Calculations on LaInSi2 in P-3m1 (-3% isotropic strain within the (11-20) plane) with PET-OMAD-S (machine-learned potential) yield an energy relative to the unstrained cell of 12.67 meV/atom and a mean in-plane stress, positive in tension of -3.242 GPa.
Calculations on CsKSe in P4/nmm with DFT (r2SCAN) yield an energy of formation of -1.30 eV/atom.
Calculations on ZrVO4 in Pc with DFT (PBEsol) (remark: without LO-TO splitting) yield a top optical phonon of 713 cm-1.
Calculations on ScAlN2 in I41/amd (-0.75% biaxial strain in the (001) plane) with DFT (r2SCAN) yield a calculated band gap of 1.33 eV.
Calculations on chalcopyrite CuAlSe2 in I-42d (+0.75% axial strain in the [110] direction) with PET-OMat-S (machine-learned potential) yield a lowest optical phonon at the zone centre (negative if imaginary) of 55.58 cm⁻¹.
Calculations on VCu3Zn2 in P4/mmm with AM05 yield a density of states within about 0.4 eV of the Fermi level of 0.536 states/eV per atom.
Calculations on GeGa2Te4 in R-3m with TASK yield a density of states within about 0.2 eV of the Fermi level of 0.266 states/eV per atom.
With vdW-DF-C09, we obtain for tetragonal rutile SnO2 (+0.75% isotropic strain within the (100) plane) a volume of 12.7 Å³/atom. In experiments on unstrained SnO2 (P42/mnm), the volume is 11.91 Å³/atom (diffraction).
With DFT (PBEsol), we obtain for rhombohedral perovskite LaCuO3 (+2.4% axial strain in the [11-20] direction) (remark: without LO-TO splitting) a top optical phonon of 589 cm-1.
Calculations on beta-Mg2Si with N12 (remark: doubtful: the gap is so narrow that the bands may be crossed or inverted) yield a calculated smallest direct gap of 2.182 eV. When Mg2Si (Fm-3m) is measured, the smallest direct gap is 2.17 eV (roughly, at 77 K, by reflectivity).
Calculations on ZrTiN2 in Pmmn with r²SCAN+D3(BJ) yield an energy of formation of -1.97 eV/atom.
With hybrid DFT (HSE06), we obtain for zinc-blende GaN in F-43m (+0.75% uniaxial strain along [111]) a calculated band gap of 2.95 eV. Measurements on unstrained GaN (cubic, F-43m) find a band gap of 3.3 eV.
Calculations on Cd4S2SeTe in Cm with optB88-vdW (remark: without LO-TO splitting) yield a top optical phonon of 253 cm-1.
Calculations on NaCd2InS4 in I-42m with PET-MAD-S 1.6 (machine-learned potential) yield an energy of formation of -0.95 eV/atom.
Calculations on LaH2Br in R-3m (pressurized to 1.5 GPa) with HSE06+D3 yield a volume of 17.8 Å³/atom.
Calculations on K2SrMgBi2 in P-4m2 with DFT (r2SCAN) (remark: without LO-TO splitting) yield a top optical phonon of 180 cm-1.